Calculated properties

We ran DFT-HSE06 on omega-Ti (+2.4% uniaxial strain along [1-100]) and found that its calculated Eg is 0.00 eV. Measurements on unstrained Ti (hexagonal) find a band gap of 0 eV (a metal, no gap).
We ran DFT-PBEsol on Li2In (I4/mmm, tetragonal) and found that its formation enthalpy is -0.29 eV per atom.
We ran RPA@r2SCAN on GaSc3N3As (P3m1) and found that its formation enthalpy is -1.04 eV per atom.
When TiS3 (Cmcm) (+0.75% biaxial strain in the (010) plane) is calculated with PET-MAD-S 1.6+D3(BJ) (machine-learned potential) (remark: without LO-TO splitting), the highest Γ-point phonon frequency is 574 1/cm. Experiment gives unstrained TiS3 (P21/m) a highest zone-centre phonon of 562 cm⁻¹ (298 K, Ag mode, Raman).
When WNi2 (Immm) is calculated with SevenNet-0 (machine-learned potential), the bulk elastic modulus is 280 GPa.
We ran r2SCAN-L on Cu2Al3 (P-3m1) and found that its electronic density of states near the Fermi level (within about 0.2 eV) is 0.240 states/eV per atom.
We ran BEEF-vdW on LaZrCu2Sb2 (P-3m1, trigonal) and found that its formation enthalpy is -0.56 eV per atom.
We ran B1WC on InS (Pnnm, orthorhombic) and found that its calculated smallest direct gap is 2.603 eV. When it is measured, the smallest direct gap is 2.58 eV (orthorhombic, single crystal, 10 K, optical absorption).
When Sr2MgI6 (C2/m, monoclinic) is calculated with r2SCAN+rVV10, the calculated Eg is 3.79 eV.
When scheelite-type CaWO4 (+3% uniaxial strain along [001]) is calculated with DFT-PBEsol, the volume is 13.0 Å3/atom. Experimentally, unstrained CaWO4 (I41/a) has a volume of 13.03 Å³/atom (diffraction).
We ran HISS on LaPd2In (R-3m, rhombohedral) and found that its elastic Debye temperature θD is 228.4 K.
We ran DFT-PBEsol on LiAgZnSiSe3Te (P1, triclinic) and found that its GH is 17.10 GPa, its isotropic Young's modulus in the Voigt–Reuss–Hill (VRH) scheme is 45.58 GPa, its isotropic Poisson ratio (VRH) is 0.333, its polycrystalline longitudinal sound velocity is 3.711 km/s and its shear sound speed (polycrystalline) is 1.858 km/s.
When ordered ZnS0.25Se0.25Te0.5 (Cm, monoclinic) (+3% uniaxial strain along [010]) is calculated with DD-r2SCANH, the calculated Eg is 1.54 eV.
When AgInSn (P63mc, hexagonal) is calculated with DFT (LDA), the volume is 23.2 Å3/atom.
We ran PET-MAD-S 1.6 (machine-learned potential) on Sr4AsBiO (I4mm, tetragonal) and found that its lowest zone-center optical phonon frequency (negative if imaginary) is 62.61 1/cm, its average lattice thermal conductivity at 300 K is 1.821 W/(m K), its basal-plane (⊥ c) lattice thermal conductivity at T = 300 K is 2.033 W/(m K), its κL along the c axis at 300 K is 1.397 W/(m K) and its average κL at 300 K (isotopically pure) is 1.825 W/(m K).
When ordered In0.5Ga0.5Te0.25Se0.5S0.25 (Cm, monoclinic) is calculated with r2SCAN+rVV10, the formation enthalpy is -0.60 eV per atom.
When Hg3SSe2 (C2/c) is calculated with DFT-PBEsol, the mh* (harmonic average over directions) is 0.597 m_0, the GH is 11.73 GPa, the isotropic Young's modulus in the Voigt–Reuss–Hill (VRH) scheme is 29.54 GPa, the isotropic Poisson ratio (VRH) is 0.259 and the polycrystalline longitudinal sound velocity is 2.042 km/s.
When TeCl3 (Cm, monoclinic) (at 6 GPa) is calculated with HSE06+D3, the calculated smallest direct gap is 3.718 eV.
When Zr2N2Se (P63/mmc, hexagonal) (-0.5% biaxial strain in the (0001) plane) is calculated with DFT (LDA), the calculated Eg is 0.27 eV.
We ran DFT-PBEsol on CsAu3Se2 (P-3m1) (remark: without LO-TO splitting) and found that its highest Γ-point phonon frequency is 246 1/cm.
When LaGaSe2 (Pmn21) is calculated with DFT-PBEsol, the volume is 23.9 Å3/atom.
We ran DFT (LDA) on ordered GaAs0.5Sb0.5 (P3m1, trigonal) (+2.4% uniaxial strain along [11-20]) and found that its volume is 25.3 Å3/atom.
We ran vdW-DF-cx on RuPd2NiGe2 (P-4m2, tetragonal) and found that its volume is 14.4 Å3/atom.
We ran DFT-PBEsol on ZnSc2O4 (Fd-3m) and found that its volume is 11.7 Å3/atom.
We ran DFT-PBEsol on Mg3BN3 (P4/mmm, tetragonal) and found that its calculated smallest direct gap is 0.366 eV.
We ran MACE-MPA-0 (machine-learned potential) on Y2Si (I4/mcm) and found that its elastic stiffness coefficient c44 is 45.76 GPa, its isotropic Poisson ratio (VRH) is 0.238, its polycrystalline longitudinal sound velocity is 4.873 km/s, its shear sound speed (polycrystalline) is 2.859 km/s and its elastic Debye temperature θD is 320.4 K.
We ran PET-OMat-S (machine-learned potential) on Sn3PbSi2 (Imm2, orthorhombic) (+2.4% biaxial strain in the (100) plane) (remark: without LO-TO splitting) and found that its highest Γ-point phonon frequency is 304 1/cm.
When delafossite AgInO2 (R-3m) (-0.8% biaxial strain in the (11-20) plane) is calculated with M08-SO, the calculated Eg is 4.51 eV. Measurements on unstrained AgInO2 (α, delafossite, R-3m) find a band gap of 1.9 eV.
When TlSbF6 (C2/m) is calculated with DFT-PBEsol (remark: doubtful), the calculated smallest direct gap is 4.405 eV.
We ran r2SCAN+D4 on Ba4BiTe2Br (I4/mmm, tetragonal) (on the lattice of Sr4BiTe2Br) and found that its calculated Eg is 0.29 eV.
When AgCuAl2Se4 (I-42m) is calculated with r2SCAN+D3(BJ)-ATM, the effective mass of electrons is 0.16 m_0.
We ran DFT-PBEsol on LiSrSb (P4/nmm, tetragonal) and found that its lowest zone-center optical phonon frequency (negative if imaginary) is 73.28 1/cm.